| crystal | symmetry | system | functional | remark | result | lab value |
|---|---|---|---|---|---|---|
| monoclinic Y<sub>3</sub>GaSc<sub>2</sub>N<sub>6</sub> | Cm | - | PBEsol | - | CBM effective mass 0.32 m_0 | - |
| cinnabar HgTe | - | - | GW (G0W0@PBE) | - | computed smallest valence-to-conduction band gap at the same k-point 0.921 eV | HgTe (zincblende, F-43m): band gap 0.0 eV (298 K, zero-gap, direct) |
| perovskite InLaO<sub>3</sub> | - | biaxial ε<sub>∥</sub> = -1%, (001) plane | PBE0@PBE | - | computed E<sub>g</sub> 4.84 eV | - |
| cubic CoSe<sub>2</sub> | Pa-3 | - | revTPSS | - | computed E<sub>g</sub> 0.00 eV | band gap 0 eV (pyrite, a metal, no gap) |
| PTaO4 | Cmcm | on the lattice of PVO4 | WC | - | computed E<sub>g</sub> 0.00 eV | - |
| cubic AlRu<sub>2</sub>W | Fm-3m | - | MACE-MPA-0 (machine-learned potential) | without LO-TO splitting | highest Γ-point phonon frequency 303 cm⁻¹ | - |
| cubic TiZrBa<sub>2</sub>O<sub>6</sub> | Fm-3m | uniaxial [110] strain of +1.5% | PBEsol | doubtful | hole effective mass m<sub>h</sub>* harmonically averaged over directions 1.211 m_0 | - |
| monoclinic ordered Hf<sub>0.5</sub>Zr<sub>0.5</sub>O<sub>2</sub> | P2<sub>1</sub>/m | uniaxial [100] strain of -0.5% | PBEsol | - | computed E<sub>g</sub> 4.16 eV | - |
| trigonal GeBi<sub>2</sub>Sb<sub>2</sub>Se<sub>7</sub> | P3m1 | biaxial ε<sub>∥</sub> = +0.5%, (0001) plane | rVV10 | - | energy difference ΔE with respect to the unstrained lattice 0.356 meV atom⁻¹; average in-plane normal stress (+ tensile, − compressive) 0.410 GPa | - |
| monoclinic NiCoPt<sub>6</sub>Si<sub>8</sub> | Cm | biaxial ε<sub>∥</sub> = +2%, (001) plane | SevenNet-l3i5 (machine-learned potential) | - | energy difference ΔE with respect to the unstrained lattice 7.012 meV atom⁻¹; average in-plane normal stress (+ tensile, − compressive) 3.817 GPa | - |
| InCoAu2Sn2 | Immm | - | PBE | - | mean atomic volume 20.4 Å3/atom | - |
| hexagonal Pd<sub>5</sub>La | P6/mmm | biaxial ε<sub>∥</sub> = +3%, (0001) plane | WC | - | computed E<sub>g</sub> 0.00 eV | - |
| monoclinic ordered Ta<sub>0.5</sub>Nb<sub>0.5</sub>Sb | C2 | - | PET-OMat-S+D3(BJ) (machine-learned potential) | - | Hill-averaged shear modulus G<sub>H</sub> 65.76 GPa; VRH-averaged elastic modulus E 171.0 GPa; ν<sub>H</sub> 0.300; polycrystalline P-wave velocity 4.723 km/s; shear sound speed (polycrystalline) 2.523 km/s; θ<sub>D</sub>^el 305.1 K | - |
| monoclinic HgInAsS<sub>3</sub> | Cc | - | r2SCAN | - | computed E<sub>g</sub> 1.02 eV | - |
| monoclinic GaInSSe | Pm | uniaxial [100] strain of +0.75% | PBE+D3(BJ) | - | longest Se–neighbour distance in the first coordination sphere 2.625 Å; average transverse strain -0.187 % | - |
| monoclinic ordered Mg<sub>0.2</sub>Zn<sub>0.8</sub>O | Cm | biaxial ε<sub>∥</sub> = -0.5%, (100) plane | r2SCAN | - | mean atomic volume 11.8 Å3/atom | - |
| B1 TaC | - | - | PBEsol | - | DOS near E<sub>F</sub> (about ±0.2 eV) 0.315 states/eV per atom; average v<sub>F</sub> 9.573 10⁵ m/s | - |
| ZrNi6Si6 | P6/mmm | - | PBEsol | - | enthalpy of formation -0.66 eV atom⁻¹ | - |
| hexagonal YScO<sub>3</sub> | P6<sub>3</sub>/mmc | - | PBE | - | computed E<sub>g</sub> 3.33 eV | YScO3 (phase not stated): band gap 5.8 eV (film, co-sputtered on Ge) |
| Fe2RuNi | P4/mmm | - | PBE | not the ground state | mean atomic volume 12.2 Å3/atom | - |
| CuAu-type In<sub>0.5</sub>Ga<sub>0.5</sub>P | - | - | LDA | - | calculated density 4.625 g/cm³; mean nearest-neighbor separation 2.398 Å; a 3.959 Å; unit cell dimension c 5.646 Å; average nearest-neighbor distance at the 4-coordinate P site 2.433 Å | - |
| monoclinic Al<sub>3</sub>Cu<sub>2</sub>Ru<sub>5</sub> | P2/m | external pressure of 5 GPa | PBE | - | DOS near E<sub>F</sub> (about ±0.2 eV) 1.013 states/eV per atom | - |
| tetragonal SnHf<sub>3</sub>O<sub>8</sub> | P4/mmm | - | PBEsol | - | hole effective mass m<sub>h</sub>* harmonically averaged over directions 0.858 m_0 | - |
| orthorhombic AlB<sub>3</sub>N<sub>2</sub>As<sub>2</sub> | Pmm2 | external pressure of 2 GPa | LDA | - | computed smallest valence-to-conduction band gap at the same k-point 0.865 eV | - |
| tetragonal LiNaAsPN<sub>4</sub> | I-4 | uniaxial [001] strain of -1.5% | HSE06@PBE | - | computed smallest valence-to-conduction band gap at the same k-point 5.971 eV | - |
| InGa5As6 | P3m1 | - | PET-OMAD-S (machine-learned potential) | - | Hill-averaged shear modulus G<sub>H</sub> 33.77 GPa; VRH-averaged elastic modulus E 85.56 GPa; elastic tensor component C<sub>11</sub> 108.5 GPa; elastic tensor component C<sub>12</sub> 43.75 GPa; elastic tensor component C<sub>13</sub> 27.94 GPa; elastic tensor component C<sub>33</sub> 134.2 GPa | - |
| hexagonal GeSb<sub>4</sub>Te<sub>7</sub> | - | - | rVV10 | - | enthalpy of formation -0.12 eV atom⁻¹ | formation enthalpy -135.32 kJ/mol (layered tetradymite-like, 298 K, silver-saturated, extrapolated from 455-505 K, EMF of galvanic cells) |
| trigonal WNbSSe<sub>3</sub> | P3m1 | biaxial ε<sub>∥</sub> = -1%, (0001) plane | GFN1-xTB (tight binding) | doubtful: it relaxed to a cell whose proportions differ from the given one's by over 8% | DOS near E<sub>F</sub> (about ±0.2 eV) 0.799 states/eV per atom; energy difference ΔE with respect to the unstrained lattice 1.735 meV atom⁻¹; average in-plane normal stress (+ tensile, − compressive) -1.685 GPa | - |
| rhombohedral InAgO<sub>2</sub> | R-3m | lattice parameters set to NaInO<sub>2</sub> values | PBE | doubtful | DOS near E<sub>F</sub> (about ±0.2 eV) 0.094 states/eV per atom | - |
| monoclinic Li<sub>3</sub>Fe<sub>3</sub>Se<sub>4</sub> | Cm | biaxial ε<sub>∥</sub> = -4.5%, (001) plane | PBEsol | - | a 9.447 Å; b-axis length 8.998 Å; unit cell dimension c 4.022 Å; calculated density 4.902 g/cm³; mean nearest-neighbor separation 2.383 Å; minimum distance from Fe to its nearest neighbors 2.356 Å | - |
| monoclinic AlGa<sub>4</sub>InN<sub>6</sub> | Cm | - | LDA | - | enthalpy of formation -0.83 eV atom⁻¹ | - |
| rock-salt PbS | - | external pressure of 6 GPa | PBE | without LO-TO splitting | highest Γ-point phonon frequency 104 cm⁻¹ | PbS (Fm-3m) at ambient pressure: highest zone-centre phonon 65 cm⁻¹ (at 300 K) |